r²SCAN run on SrSc2FeO6 in R-3 finished: ΔHf = -2.8 eV/atom
PBEsol+DMFT run on ε-NbN in P6_3/mmc, under 1.5 GPa finished: largest local d moment surviving at long times in the paramagnet = 0.122 μB, maximum short-time (τ = 0) d-shell moment = 1.593 μB, quasiparticle mass enhancement = 1.125
DFT-LDA run on In4MnPd5 in P4/mmm (remark: not the ground state) finished: calculated E_gap = 0.0 eV
PET-OMAD-S (machine-learned potential) run on Mg2Sn2S3Se in R-3m finished: shear modulus (VRH average) = 34.11 GPa, modulus of elasticity (Hill average) = 86.57 GPa, elastic tensor component C11 = 94.18 GPa, elastic tensor component C12 = 36.49 GPa, elastic tensor component C13 = 48.06 GPa, elastic tensor component C33 = 114.7 GPa
r2SCAN+D3(BJ) run on In2B3N4As in Imm2, +1.5% isotropic strain within the (001) plane finished: distance from indium to the furthest atom in its first coordination sphere = 2.228 Å, perpendicular strain ε⊥ along the (001) normal = -0.968 %
r2SCAN+D3(BJ) run on HfZr2S3Se3 in R3 finished: median of the energy distribution of optical transitions = 3.828 eV
WC run on rutile VO2 in P4_2/mnm, magnetic ordering: 90° spiral finished: net magnetization = 0.0 Bohr magnetons per atom
r²SCAN run on Mg4ZnSeTe4 in R3m finished: V/N = 31 Å^3/atom
GGA-PBEsol run on Zr4NbC5 in I4/m finished: ΔHf = -0.9 eV/atom
PET-MAD-S 1.6 (machine-learned potential) run on NbMoIr6 in P-6m2, +2.4% axial strain along [1-100] at fixed cross-section finished: strain energy per atom = 12.26 meV atom⁻¹, σ (uniaxial, tension positive) = 11.09 GPa
GGA-PBEsol run on mitrofanovite Pt3Te4 in R-3m, under 2 GPa finished: V/N = 23 Å^3/atom; vs expt.: Pt3Te4 (R-3m) at ambient pressure: volume = 23.21 Å³/atom (diffraction)
AM05+SOC run on 1T-VSe2 in P-3m1 finished: net magnetization = 0.2 Bohr magnetons per atom
GGA-PBEsol run on B2 CuZn, -0.75% isotropic strain within the (111) plane finished: density of electronic states g(E) within roughly 0.2 eV on either side of the Fermi level = 0.242 states/eV per atom, average vF = 12.97 10⁵ m/s, strain energy per atom = 1.197 meV atom⁻¹, mean in-plane normal stress in the tension-positive convention = -2.153 GPa
DFT-LDA run on HfZrW2C2N2 in C2/m (remark: doubtful: it includes the strain energy of another functional's geometry) finished: ΔHf = -0.8 eV/atom
r²SCAN run on Li2AlBSe4 in I-4 finished: K0 = 48 GPa
r²SCAN run on Ba2Sr2SiGe in P-4m2 finished: shear modulus (VRH average) = 13.90 GPa, modulus of elasticity (Hill average) = 35.45 GPa, elastic tensor component C11 = 43.88 GPa, elastic tensor component C12 = 24.36 GPa, elastic tensor component C13 = 10.72 GPa